DFT results

KMnCl$_3$ [Pm$\bar{3}$m, #221]
functional: r2SCAN+U+rVV10
site magnetic moment (max.): 4.43 Bohr magnetons
saturation magnetic polarisation J$_s$: 0.00 T
energy change from FM to the most stable non-FM ordering: -49 meV per magnetic atom
measured: KMnCl3 (α, Pnma): ordered moment 4.6 μB (for Mn)

ordered Cs$_{0.4}$Rb$_{0.4}$K$_{0.2}$F [P4$_2$/m, #84]
functional: an optimally tuned hybrid (PBE-based)
tuned SR EXX fraction: 42.8 %
⟨r²⟩ − ⟨r⟩² of the Wannier function used for tuning: 1.29 Å²

Cs$_2$P$_4$O$_{11}$ [C2, #5]
functional: DFT (r2SCAN)
mass density: 2.65 g/cc
decomposition energy ΔE$_d$ (compound minus competing phases): 58 meV atom⁻¹
E$_{coh}$ per atom: 4.98 eV per atom

ordered ThSe$_{0.5}$S$_{1.5}$ [Pmc2$_1$, #26]
functional: DFT (r2SCAN)
mass density: 7.60 g/cc
decomposition energy ΔE$_d$ (compound minus competing phases): 7 meV atom⁻¹
E$_{coh}$ per atom: 6.12 eV per atom

YCuTeS [Pnma, #62]
functional: r2SCAN+D4
mass density: 5.35 g/cc
decomposition energy ΔE$_d$ (compound minus competing phases): 50 meV atom⁻¹

MgMnO$_2$(OH)$_2$ [Pm, #6]
functional: DFT (r2SCAN)
site magnetic moment (max.): 2.41 Bohr magnetons
saturation magnetic polarisation J$_s$: 0.00 T
energy change from FM to the most stable non-FM ordering: -2 meV per magnetic atom

BePO$_3$F [P222$_1$, #17]
functional: hybrid DFT (HSE06)
theoretical electronic band gap: 8.52 eV

NaBaMnRuO$_6$ [F$\bar{4}$3m, #216]
functional: DFT (r2SCAN)
formation energy per atom: -1.90 eV per atom

BaMg(BO$_3$)F [P$\bar{6}$c2, #188]
functional: DFT (r2SCAN)
high-frequency dielectric constant ε$_∞$ (r2SCAN): 2.70

LaTiOsO$_6$ [Cmm2, #35]
functional: DFT (r2SCAN)
site magnetic moment (max.): 0.98 Bohr magnetons
saturation magnetic polarisation J$_s$: 0.00 T
energy change from FM to the most stable non-FM ordering: -181 meV per magnetic atom

Sr$_2$MgO$_2$Cl$_2$ [C2/m, #12]
functional: hybrid DFT (HSE06)
theoretical smallest direct band-gap energy E$_g$,dir: 5.28 eV

KFeF3 [C2/m]
functional: DFT (r2SCAN)
V/N: 14.3 Å³/atom
measured: KFeF3 (Pm-3m): volume 13.98 Å³/atom (diffraction)

FeCoNiGe [F$\bar{4}$3m, #216]
functional: DFT (r2SCAN)
V/N: 11.7 Å³/atom

Ag$_3$Sb [Pmmn, #59]
functional: DFT (r2SCAN)
magnetic moment: 0.00 μB per atom

Zr$_3$Ti$_2$Si$_3$ [P6$_3$/mcm, #193]
functional: DFT-PBE
mass density: 5.36 g/cc
decomposition energy ΔE$_d$ (compound minus competing phases): -36 meV atom⁻¹
E$_{coh}$ per atom: 6.21 eV per atom
electronic density of states at the Fermi level N(E$_F$): 0.48 per eV per atom

Ba$_3$Er$_4$O$_9$ [R3, #146], gap: HSE06, wavelength: 589, thickness: 500
functional: PBE with independent particles and HSE06's gap, at 589 nm
remark: 4f levels left out
refractive index at 589 nm (for photon energies below the direct gap): 2.01
double refraction at 589 nm (if that is longer than the direct-gap wavelength): 0.025

LuNiPb [P$\bar{6}$2m, #189]
functional: DFT (r2SCAN)
formation energy per atom: -0.44 eV per atom

SrMn2O4 [P2/c]
functional: r2SCAN+U+rVV10
formation energy per atom: -2.38 eV per atom

BaReO$_3$Cl$_3$ [P2$_1$, #4]
functional: r2SCAN+rVV10
theoretical smallest direct band-gap energy E$_g$,dir: 2.70 eV

Pd$_3$Sb [Pmmn, #59]
functional: the RPA on formation and cohesion (on PBEsol's orbitals)
energy of formation from the elements within the RPA: -0.43 eV per atom
E$_{coh}$ (RPA): 3.76 eV per atom

NbMn$_2$Co$_4$Si [P4/mmm, #123]
functional: DFT (r2SCAN)
formation energy per atom: -0.31 eV per atom

Na2MnGeO4 [Pc]
functional: r2SCAN+U
theoretical electronic band gap: 2.40 eV

Ag$_5$AsSe$_4$I$_2$ [Amm2, #38]
functional: r2SCAN+rVV10
V/N: 26.1 Å³/atom

CrTiO$_3$ [Cc, #9]
functional: r2SCAN+U+rVV10
mass density: 4.83 g/cc
decomposition energy ΔE$_d$ (compound minus competing phases): 22 meV atom⁻¹

KNa$_2$BiF$_6$ [R3, #146]
functional: r2SCAN+rVV10
formation energy per atom: -2.84 eV per atom

PdCl [Cmcm, #63]
functional: optB86b-vdW
V/N: 20.8 Å³/atom

Fe$_2$NbVO$_6$ [R3, #146]
functional: DFT (r2SCAN)
V/N: 10.6 Å³/atom

Mg5Rh2Pt [P4/mmm]
functional: DFT (r2SCAN)
magnetic moment: 0.00 μB per atom

Li$_2$MnOSe [Pmma, #51]
functional: DFT (r2SCAN)
site magnetic moment (max.): 3.88 Bohr magnetons
saturation magnetic polarisation J$_s$: 0.00 T
energy change from FM to the most stable non-FM ordering: -136 meV per magnetic atom

Cs2P2Se6 [Immm]
functional: r2SCAN+rVV10
theoretical electronic band gap: 1.18 eV

CoPt2Hf3Se12 [P-31m]
functional: r2SCAN+rVV10
magnetic moment: 0.00 μB per atom

GdB$_2$C [I4$_1$/amd, #141]
functional: DFT (r2SCAN)
V/N: 11.6 Å³/atom